A (11-20) slab of NaIBr2 (P63/mmc, hexagonal) (6.9 Å thin film) was studied in HSE06, where its calculated smallest direct gap equals 2.660 eV. A (1 0 1) slab of La2Y4Sn3O2 (I4/mmm, tetragonal) (9.1 Å thin film) was studied in HSE06 (remark: doubtful: the gap is so narrow that the bands may be crossed or inverted), where its calculated smallest direct gap equals 0.029 eV. A (0 1 0) slab of Cu2SnS3 (Imm2, orthorhombic) (11.4 Å thin film) was studied in r2SCAN+SOC, where its calculated smallest direct gap equals 0.145 eV. A (11-20) slab of Mg2Zn3S3Te2 (R3m, rhombohedral) (6.1 Å thin film) was studied in HSEsol, where its calculated smallest direct gap equals 3.088 eV. A (1 0 0) slab of TeSO4 (Ima2, orthorhombic) (9.9 Å thin film) was studied in HSE06, where its calculated smallest direct gap equals 3.149 eV. Within HISS+SOC, LaCoN3 (P-1, triclinic) is found to have a calculated smallest direct gap of 2.061 eV. Within HSE06, a (1 0 0) slab of BaAs3 (P21/c, monoclinic) (12.9 Å thin film) is found to have a calculated smallest direct gap of 1.747 eV. Within HISS, SnZnGe2O6 (C2/c, monoclinic) is found to have a calculated smallest direct gap of 3.822 eV. Within HSE03, the (100) surface of Ta2MoSi2 (P4/mbm) (6.5 Å film) is found to have a calculated smallest direct gap of 0.383 eV. The (001) surface of α-cristobalite SiO2 (P41212) (8.8 Å film) was studied in N12-SX, where its calculated smallest direct gap equals 5.621 eV. As measured, bulk SiO2 (P42/mnm) has an optical gap of 8.75 eV (single crystal, 290 K, optical absorption threshold). The (010) surface of Y5ScN6 (C2/m) (15.3 Å film) was studied in r2SCAN, where its calculated smallest direct gap equals 0.604 eV. Within HSE06, a (0 0 1) slab of Na2TiO3 (C2/c, monoclinic) (7.5 Å thin film) is found to have a calculated smallest direct gap of 4.877 eV.